When CuGa₂SbS₂ in I4̄m2 is calculated with DFT-r2SCAN (remark: doubtful), the cell length c is 16.46 angstrom.

We ran DFT-r2SCAN on intermetallic ZrTaRu₂ in P4/mmm (uniaxial strain ∥ [100]: +2.4%) and found that its cell length c is 6.468 angstrom, its crystal density is 11.91 g cm⁻³, its nearest-neighbor distance averaged over all atoms is 2.757 angstrom, its shortest Ru–neighbor distance in the first coordination shell is 2.734 angstrom, its maximum first-shell bond length around ruthenium is 3.393 angstrom and its strain averaged over the two transverse directions is -1.117 %.

We ran DFT-r2SCAN on the zinc gallium selenide Zn₃Ga₂Se₆ in R3 (-2% (101̄0) biaxial strain) and found that its cell length c is 18.96 angstrom, its crystal density is 5.233 g cm⁻³, its nearest-neighbor distance averaged over all atoms is 2.397 angstrom, its shortest Ga–neighbor distance in the first coordination shell is 2.409 angstrom, its maximum first-shell bond length around gallium is 2.423 angstrom and its strain perpendicular to the (101̄0) plane is 1.560 %.

When Rb₂TeO₂F₄ in I4/m (uniaxial strain ∥ [100]: -1.5%) is calculated with DFT-HSE06, the cell length c is 10.04 angstrom, the crystal density is 3.766 g cm⁻³, the nearest-neighbor distance averaged over all atoms is 2.123 angstrom, the shortest Te–neighbor distance in the first coordination shell is 1.801 angstrom, the maximum first-shell bond length around tellurium is 1.935 angstrom and the strain averaged over the two transverse directions is 0.444 %.

We ran DFT-r2SCAN on intermetallic BaPtCdGa₂ in I4̄m2 (uniaxial strain ∥ [110]: -2.25%) (remark: doubtful) and found that its cell length c is 11.03 angstrom.

We ran DFT-r2SCAN on chalcopyrite CdSnAs₂ in I4̄2d (uniaxial strain ∥ [100]: -1%) and found that its cell length c is 12.08 angstrom, its crystal density is 5.584 g cm⁻³, its nearest-neighbor distance averaged over all atoms is 2.632 angstrom, its shortest Cd–neighbor distance in the first coordination shell is 2.656 angstrom, its maximum first-shell bond length around cadmium is 2.656 angstrom and its strain averaged over the two transverse directions is 0.376 %. As measured, unstrained CdSnAs2 (chalcopyrite, I-42d) has a = 6.099, c = 11.926 Å (powder XRD) and a density of 5.71 g/cm³ (298 K).

When the molybdenum chromium silicide Mo₄CrSi₃ in I4/mcm (+0.5% (100) biaxial strain) is calculated with DFT-r2SCAN, the cell length c is 4.796 angstrom, the crystal density is 7.841 g cm⁻³, the nearest-neighbor distance averaged over all atoms is 2.489 angstrom, the shortest Cr–neighbor distance in the first coordination shell is 2.398 angstrom, the maximum first-shell bond length around chromium is 2.468 angstrom and the strain perpendicular to the (100) plane is -0.379 %.

We ran DFT-HSE06 on RbKH₂I₄ in I422 (uniaxial strain ∥ [100]: +1.5%) and found that its cell length c is 27.24 angstrom, its crystal density is 3.461 g cm⁻³, its nearest-neighbor distance averaged over all atoms is 2.374 angstrom, its shortest K–neighbor distance in the first coordination shell is 3.740 angstrom, its maximum first-shell bond length around potassium is 3.842 angstrom and its strain averaged over the two transverse directions is -0.498 %.